Simulation summary

A Sn substitutional on In (Sn_In) in TlCu2InCl6 (space group R-3) (1 out of 4) was studied in r2SCAN meta-GGA, where its lattice parameter a equals 6.703 Å, its lattice constant c equals 21.69 Å, its doped-site bond distance d_avg, averaged over the 6 nearest neighbours equals 2.703 Å and its relative change in mean atomic volume equals 1.533 %. A Se substitutional on Te (Se_Te) in La2PTe (space group R-3m) (1 out of 7) was studied in r2SCAN meta-GGA, where its lattice parameter a equals 4.365 Å, its lattice constant c equals 22.20 Å, its doped-site bond distance d_avg, averaged over the 6 nearest neighbours equals 3.202 Å and its relative change in mean atomic volume equals -1.185 %. TaWN2 (space group Cmc2_1) was studied in r2SCAN meta-GGA, where its lattice parameter a equals 5.747 Å, its b lattice parameter equals 5.793 Å, its lattice constant c equals 5.030 Å, its density equals 15.58 g cm⁻³, its mean nearest-neighbour (NN) spacing equals 2.194 Å and its minimum interatomic distance equals 2.192 Å. Within r2SCAN meta-GGA, MgY2Pd3Al4 (space group P-4m2) is found to have a lattice parameter a of 4.112 Å and a lattice constant c of 11.27 Å. LaNi3Cu (space group Imma) was studied in r2SCAN meta-GGA, where its lattice parameter a equals 4.743 Å, its b lattice parameter equals 8.211 Å and its lattice constant c equals 8.252 Å. La3GeN (space group P4/mbm) was studied in r2SCAN meta-GGA, where its lattice parameter a equals 7.022 Å, its lattice constant c equals 5.143 Å, its density equals 6.593 g cm⁻³, its mean nearest-neighbour (NN) spacing equals 2.683 Å and its minimum interatomic distance equals 2.532 Å. chalcopyrite MgSiAs2 was studied in r2SCAN meta-GGA, where its lattice parameter a equals 5.919 Å and its lattice constant c equals 10.68 Å. As measured, it has a = 5.908, c = 10.6 Å. Within r2SCAN meta-GGA, a Ti substitutional on Fe (Ti_Fe) in K2TlFeO4 (space group I-4) (1 out of 4) (remark: not the ground state) is found to have a lattice parameter a of 5.977 Å, a lattice constant c of 7.852 Å, a doped-site bond distance d_avg, averaged over the 4 nearest neighbours of 1.831 Å and a relative change in mean atomic volume of 1.779 %. Cs2SrSn2Se4 (space group C2/m) was studied in r2SCAN meta-GGA, where its lattice parameter a equals 18.44 Å, its b lattice parameter equals 4.279 Å, its lattice constant c equals 9.165 Å, its density equals 4.700 g cm⁻³, its mean nearest-neighbour (NN) spacing equals 2.932 Å and its cell angle beta (conventional cell) equals 117.6 deg. An Au substitutional on Pd (Au_Pd) (next to 3 Pb and 6 Yb) in YbPdPb (space group P-62m) (x_Au = 16.7%) was studied in r2SCAN meta-GGA (remark: doubtful), where its lattice parameter a equals 7.904 Å, its lattice constant c equals 3.819 Å and its relative change in mean atomic volume equals 1.238 %. Hf substituting for Sc (next to 3 C) in Sc3GaCN (space group P-3m1) (1 in 18) was studied in r2SCAN meta-GGA, where its lattice parameter a equals 3.252 Å, its lattice constant c equals 19.69 Å, its doped-site bond distance d_avg, averaged over the 3 nearest neighbours equals 2.138 Å and its relative change in mean atomic volume equals 0.040 %. Within r2SCAN+D3(BJ), Y substituting for Mo in 2H-MoSe2 (space group P63/mmc) (1 in 8) is found to have a lattice parameter a of 3.384 Å, a lattice constant c of 12.94 Å, a doped-site bond distance d_avg, averaged over the 6 nearest neighbours of 2.710 Å and a relative change in mean atomic volume of 4.493 %. Within DFT (PBEsol), a Co substitutional on Fe (Co_Fe) in FeGa3 (space group P4_2/mnm) (1 out of 8) is found to have a lattice parameter a of 6.173 Å, a lattice constant c of 6.455 Å, a doped-site bond distance d_avg, averaged over the 9 nearest neighbours of 2.445 Å and a relative change in mean atomic volume of -0.180 %. WSi2O6 (space group C2/c) was studied in r2SCAN meta-GGA, where its lattice parameter a equals 9.875 Å, its b lattice parameter equals 8.536 Å and its lattice constant c equals 5.097 Å. C substituting for N (next to 2 Al and 2 Ga) in GaAl2N3 (space group P31m) (1 in 18) was studied in r2SCAN meta-GGA, where its lattice parameter a equals 5.447 Å, its lattice constant c equals 5.066 Å, its doped-site bond distance d_avg, averaged over the 4 nearest neighbours equals 1.965 Å and its relative change in mean atomic volume equals 0.921 %. O substituting for S in CaCu2S2 (space group P-3m1) (1 in 18) was studied in r2SCAN meta-GGA, where its lattice parameter a equals 3.902 Å, its lattice constant c equals 6.530 Å, its doped-site bond distance d_avg, averaged over the 4 nearest neighbours equals 2.446 Å and its relative change in mean atomic volume equals 0.766 %. Within r2SCAN meta-GGA, a Zr substitutional on Ta (Zr_Ta) (next to 4 Mo and 10 Ta) in Ta5Mo2 (space group R-3m) (x_Zr = 2.5%) is found to have a lattice parameter a of 4.627 Å, a lattice constant c of 19.61 Å, a doped-site bond distance d_avg, averaged over the 14 nearest neighbours of 3.038 Å and a relative change in mean atomic volume of 0.402 %. Sc6BiO12 (space group R-3) was studied in r2SCAN meta-GGA, where its lattice parameter a equals 9.409 Å, its lattice constant c equals 8.755 Å, its density equals 4.978 g cm⁻³, its mean nearest-neighbour (NN) spacing equals 2.066 Å and its minimum interatomic distance equals 2.058 Å. A Sb substitutional on Se (Sb_Se) (5-fold site) in La4MnOSe6 (space group P6_3mc) (1 out of 12) was studied in DFT (PBEsol), where its lattice parameter a equals 9.649 Å, its lattice constant c equals 7.013 Å, its doped-site bond distance d_avg, averaged over the 5 nearest neighbours equals 2.990 Å and its relative change in mean atomic volume equals 1.173 %. A P substitutional on Te (P_Te) (site 4 of 5) in Pt5S2Se3Te5 (space group P3m1) (1 out of 15) was studied in r2SCAN+D3(BJ), where its lattice parameter a equals 3.855 Å, its lattice constant c equals 25.23 Å, its doped-site bond distance d_avg, averaged over the 3 nearest neighbours equals 2.392 Å and its relative change in mean atomic volume equals -0.991 %. Within r2SCAN meta-GGA, a Li substitutional on Ga (Li_Ga) in Ca2GaAl2 (space group C2/m) (1 out of 6) is found to have a lattice parameter a of 11.01 Å, a b lattice parameter of 4.519 Å, a lattice constant c of 11.09 Å, a doped-site bond distance d_avg, averaged over the 4 nearest neighbours of 2.760 Å and a relative change in mean atomic volume of 1.137 %. Within r2SCAN meta-GGA, a vanadium substitutional on Ti in ZrTi2Mo (space group P4/mmm) (1 out of 16) is found to have a lattice parameter a of 3.225 Å, a lattice constant c of 6.906 Å, a doped-site bond distance d_avg, averaged over the 13 nearest neighbours of 2.950 Å and a relative change in mean atomic volume of -0.669 %. AgCuZnSnTe4 (space group I-4) was studied in r2SCAN meta-GGA, where its lattice parameter a equals 6.234 Å and its lattice constant c equals 12.51 Å. CuSbSnS4 (space group Imma) was studied in r2SCAN meta-GGA, where its lattice parameter a equals 7.512 Å, its b lattice parameter equals 7.675 Å and its lattice constant c equals 10.60 Å. Ca substituting for Zr (6-fold site) in Zr3AlC2 MAX phase (space group P63/mmc) (1 in 18) was studied in r2SCAN meta-GGA, where its lattice parameter a equals 3.349 Å, its lattice constant c equals 20.05 Å, its doped-site bond distance d_avg, averaged over the 6 nearest neighbours equals 2.509 Å and its relative change in mean atomic volume equals 1.418 %. Within r2SCAN meta-GGA, a K substitutional on Sc (K_Sc) in thortveitite (Sc2Si2O7) (1 out of 6) is found to have a lattice parameter a of 6.613 Å, a b lattice parameter of 8.728 Å, a lattice constant c of 4.708 Å, a doped-site bond distance d_avg, averaged over the 6 nearest neighbours of 2.634 Å and a relative change in mean atomic volume of 4.460 %. Within DFT (PBEsol), BaIn4Sb2 (space group C2/m) is found to have a lattice parameter a of 11.91 Å, a b lattice parameter of 5.088 Å, a lattice constant c of 8.938 Å, a density of 6.639 g cm⁻³, a mean nearest-neighbour (NN) spacing of 2.994 Å and a cell angle beta (conventional cell) of 129.1 deg. Co4PdNi (space group Amm2) was studied in DFT (PBEsol), where its lattice parameter a equals 4.036 Å, its b lattice parameter equals 2.540 Å, its lattice constant c equals 13.10 Å, its density equals 9.909 g cm⁻³, its mean nearest-neighbour (NN) spacing equals 2.444 Å and its minimum interatomic distance equals 2.397 Å. Ta4CoAl (space group P4/mcc) was studied in r2SCAN meta-GGA, where its lattice parameter a equals 6.249 Å and its lattice constant c equals 5.025 Å. A H substitutional on O (H_O) in Sr4IrO6 (space group R-3c) (1 out of 24) was studied in r2SCAN meta-GGA, where its lattice parameter a equals 9.756 Å, its lattice constant c equals 11.87 Å, its ⟨dNN⟩ at the dopant site equals 1.656 Å and its relative change in mean atomic volume equals -0.012 %. La2InGe2 (space group P4/mbm) was studied in r2SCAN meta-GGA, where its lattice parameter a equals 7.710 Å and its lattice constant c equals 4.455 Å. TiMo3S2Se6 (space group Cm) was studied in r2SCAN+D3(BJ), where its lattice parameter a equals 26.03 Å, its b lattice parameter equals 3.299 Å and its lattice constant c equals 5.748 Å.